First-principles data

TiMoNb2Co8 in No. 156 | PBEsol (remark: doubtful) | magnetic moment 0.21 μ_B/atom
TiWN2 in P-6m2, P-6m2 order with 25% unlike pairs | MS2 (remark: doubtful: it includes the strain energy of another functional's geometry) | configurational energy relative to the ordered P-6m2 structure containing 8% unlike pairs -193.5 meV/atom
Nb2Ti3W3N8 in No. 156, +3% biaxial strain in (0001), no Poisson relaxation | PBEsol | N(E) within ~0.4 eV of EF 0.364 states/eV per atom | E_strain 42.08 meV/atom | mean in-plane normal stress in the tension-positive convention 21.24 GPa
CdZn2S3 in No. 156, (0001) in-plane biaxial strain of -1.2% | LDA | average volume per atom 19.8 Å³ per atom
SiSe2 in P42/mnm | PBE | total energy with respect to the P6222 structure 133.0 meV/atom
simple cubic tin | PBE+D3 | average volume per atom 29.6 Å³ per atom [lab value: Sn (I41/amd): volume 27.05 Å³/atom (diffraction)]
HfGe2SiO8 in Pmmm | PBE | calculated smallest valence-to-conduction band gap at the same k-point 1.597 eV
chalcopyrite AgGaSe2 in I-42d | PBEsol | calculated smallest valence-to-conduction band gap at the same k-point 0.234 eV [lab value: band gap 1.83 eV (direct)]
SnSi3Ge4 in No. 25, (001) in-plane biaxial strain of -3% | SCAN | calculated smallest valence-to-conduction band gap at the same k-point 0.503 eV
Zn3InScO6 in No. 160 | PBE | formation energy per atom -1.90 eV per atom
SnSeTe in No. 186, pressurized to 1 GPa | PBE+D3(BJ) | N(E) within ~0.2 eV of EF 0.567 states/eV per atom
In4GaAlP6 in No. 6, -1.5% uniaxial deformation along [100] | PBE | E_strain 1.649 meV/atom | longitudinal stress in uniaxial tension (+) or compression (−) -1.412 GPa
ZnPb3O4 in No. 99, uniaxial ε_[100] = +1%, ε⊥ = 0 | HSE06@PBE | calculated smallest valence-to-conduction band gap at the same k-point 2.736 eV
TiVO4 in Cmmm, +1.5% biaxial strain in the (100) plane, other dimensions held | PBE (remark: doubtful) | E_strain 7.681 meV/atom
CdZnSSe in No. 25 | HSE06@PBE | calculated band gap 1.76 eV [lab value: Cd0.5Zn0.5S0.5Se0.5 (wurtzite, P63mc): band gap 2.45 eV (film, 300 K, optical transmission)]
thiospinel zinc thiochromite, (001) in-plane biaxial strain of -2.4% | PBE | average volume per atom 17.6 Å³ per atom [lab value: unstrained ZnCr2S4 (Fd-3m): volume 17.78 Å³/atom (diffraction)]